## Cd2ZnSe3 [P3m1, trigonal], (11-20) biaxial strain, ε = +0.75%
PET-OMAD-S (machine-learned potential) results
cell volume per atom: 26.4 Å³/atom

## Ti8Si5Ge3 [Pm, monoclinic]
PBE results
remark: doubtful: it includes the strain energy of another functional's geometry
enthalpy of formation: -0.50 eV atom⁻¹

## mixed-valence perovskite CsAuCl3, uniaxially strained by +2.4% along [001]
PBE results
cell volume per atom: 33.6 Å³/atom
experimental value: unstrained CsAuCl3 (I4/mmm): volume 30.49 Å³/atom (diffraction)

## RbCuMnN2 [P-4m2, tetragonal]
PBE results
density of states within about 0.2 eV of the Fermi energy: 0.403 states/eV per atom
DOS spin polarization near EF: 86.64 %
highest spin magnetic moment among all atomic sites: 2.956 Bohr magnetons